DFT results

Compound; Symmetry; Case; Method; V/N [A^3/atom]; experiment
TiRuPt2Si8; P2/m; at 4 GPa; PBEsol; 15.2; -
TaNbCrC3; Imm2; -; PBEsol; 10.3; -
Zr2SnPtS8; C2/m; C2/m order with 67% unlike pairs; PET-OMat-S (machine-learned potential); 23.1; -
ScGa3C3; P-6m2; -; PET-OMat-S (machine-learned potential); 14.3; -
BiSb3Se3Te3; R3m; -; rev-vdW-DF2; 31.1; -
rock salt rubidium hydride; -; -; PBEsol; 26.0; volume 27.35 Å³/atom (298 K, diffraction)
LuNi2Si2; I4/mmm; -2% biaxial strain in the (001) plane; r2SCAN; 14.0; -
La2Pd2Bi; P4/mbm; -; PBEsol; 24.5; -
PtNi3GeSi3; Pm; -; LDA; 12.7; -
ZrWN; Cm; -; LDA; 13.3; -
elemental silver (Ag); Fm-3m; -; LDA; 16.1; volume 16.87 Å³/atom (diffraction)
Ga2Al2N3Sb; Pm; -2.25% biaxial strain in the (001) plane; PET-MAD-S 1.6 (machine-learned potential); 14.3; -
LiBi; P4/mmm; -; r2SCAN; 23.9; -
Fe2CoMn; P4/mmm; -; LDA; 9.7; -
ZnCdBi4Se8; C2; -; PET-MAD-S 1.6 (machine-learned potential); 29.0; -
Nb3CrN4; Imm2; -1% biaxial strain in the (010) plane; PBEsol; 9.9; -